First-principles data

Measurements on As2S3 (amorphous) find a formation enthalpy of -66.9 kJ/mol, or -0.139 eV/atom (298.15 K). At the PET-OMAD-S+D3(BJ) (machine-learned potential) level, As2S3 [P-1] shows a formation enthalpy of -0.2 eV per atom.

At the vdW-DF-cx level, trigonal Hf2TiSi3C6 [P31m] shows a formation enthalpy of -0.1 eV per atom.

Measurements on AlH3 (Fd-3m) find a formation enthalpy of -7.99 kJ/mol, or -0.0207 eV per atom (by differential scanning calorimetry). At the r2SCAN meta-GGA level, beta-AlH3 shows a formation enthalpy of -0.1 eV per atom.

According to r2SCAN meta-GGA, LaCu2In [Fm-3m] has a formation enthalpy of -0.3 eV per atom.

According to PET-MAD-S 1.6+D3(BJ) (machine-learned potential), monoclinic BiSb3SeTe5 [Cm] has a formation enthalpy of -0.2 eV per atom.

According to PBE+D4, tetragonal In3AsP2 [P4mm] (remark: doubtful: it includes the strain energy of another functional's geometry) has a formation enthalpy of 0.0 eV per atom.

At the DFT-LDA level, SnSi5C6 [Pm] (remark: doubtful: it includes the strain energy of another functional's geometry) shows a formation enthalpy of 0.0 eV per atom.

At the DFT (PBE) level, Pb2ZrTiO6 [I4/m] shows a formation enthalpy of -2.4 eV per atom.

At the PET-MAD-S 1.6 (machine-learned potential) level, tetragonal CsGeI3 [P4/mbm] (remark: doubtful) shows a formation enthalpy of -1.1 eV per atom.

At the PBEsol+D3(BJ) level, PbMg2IBr5 [Pm] shows a formation enthalpy of -1.7 eV per atom.

Experiment gives YOCl (P4/nmm) a formation enthalpy of -1005 kJ/mol (powder, 298 K, solution calorimetry in 4 N HCl). According to DFT-LDA, YOCl [P4/nmm] has a formation enthalpy of -3.5 eV per atom.

At the DFT (PBE) level, BaCaAl2Ga6 [C222] shows a formation enthalpy of -0.4 eV per atom.

According to PBE+D3(BJ), a nanosheet of rhombohedral MgNSe3 [R-3] (1L) has a formation enthalpy of 0.0 eV per atom.

According to DFT (PBEsol), tetragonal TiTaRuCo [P4mm] has a formation enthalpy of -0.4 eV per atom.

According to MACE-MPA-0 (machine-learned potential), orthorhombic HfSnO4 [Pmma] has a formation enthalpy of -2.6 eV per atom.

According to PET-OMat-S (machine-learned potential), orthorhombic PtNiGeSi [Pmm2] has a formation enthalpy of -0.3 eV per atom.